Computed values

Formula, Space group, Method, Result, lab value
AlAsTe, #198, r2SCAN, ⟨q_Bader⟩(Al) 1.96 e; ⟨q_Bader⟩(As) -1.24 e; ⟨q_Bader⟩(Te) -0.72 e, -
magnesium zinc cobalt fluoride (MgZnCoF₆), #163, r2SCAN+U, onset of opposite-spin states below the top of the valence band 0.80 eV; spin splitting between the conduction band edges 0.22 eV, -
intermetallic YMg₅Cu₂, #71, r2SCAN, yttrium 4d occupation number per atom 2.4; centroid of the occupied Y 4d PDOS (EF = 0) -1.47 eV; copper 3d occupation number per atom 9.8; centroid of the occupied Cu 3d PDOS (EF = 0) -3.13 eV, -
Sr₂ZnGe₂O₇ melilite, -, HSE06, theoretical electronic band gap 5.03 eV, "band gap = 4.31 eV (powder, 295 K, diffuse reflectance)"
Ba₂(OH)₂ICl, #156, r2SCAN, ⟨q_Bader⟩(Ba) 1.60 e; ⟨q_Bader⟩(O) -1.35 e; ⟨q_Bader⟩(H) 0.54 e; ⟨q_Bader⟩(I) -0.76 e; ⟨q_Bader⟩(Cl) -0.83 e, -
Rb3NaAu2Bi2, Pm, r2SCAN+rVV10, effective electron mass in the b direction 0.19 m₀; effective mass of electrons at an angle of 15° to the normal of the ab plane 0.38 m₀; effective mass of electrons at an angle of 15° to the crystallographic a axis 0.55 m₀, -
Ba₅Sb₂AsO, #36, r2SCAN+rVV10, highest spin moment in any atom-centred sphere 0.25 μ_B; energy by which the best altermagnetic configuration is favored over the best non-altermagnetic one -0.5 meV per magnetic atom, -
Sc₃Ni₄Ge₂Si₂, #71, r2SCAN, cell volume per atom 14.6 A^3/atom, -
TiV2Ru5B2, P4/mbm, r2SCAN, magnetic moment per atom 0.00 Bohr magnetons per atom, -
Hg₂NiPoO₆, #148, r2SCAN+U, oxygen 2p occupation number per atom 5.1; centroid of the occupied O 2p PDOS (EF = 0) -2.56 eV, -
K2NaV5O14·5H2O, P-1, r2SCAN, potassium 3p occupation number per atom 6.0; K 3p-band center vs. VBM (occupied states) -10.91 eV; vanadium 3d occupation number per atom 2.9; V 3d-band center vs. VBM (occupied states) -3.14 eV; oxygen 2p occupation number per atom 4.8; O 2p-band center vs. VBM (occupied states) -2.33 eV, -
lithium lead scandium oxide (LiPbScO₄), #74, r2SCAN, electron density-of-states effective mass 0.35 m₀; effective density of states in the conduction band at 300 K 5.2e+18 cm⁻³; E_CB2 − E_CB1 1.50 eV; hole effective mass mp* 3.1 m₀; mh* (DOS) 3.6 m₀; 300 K effective density of valence-band states NV 1.7e+20 cm⁻³, -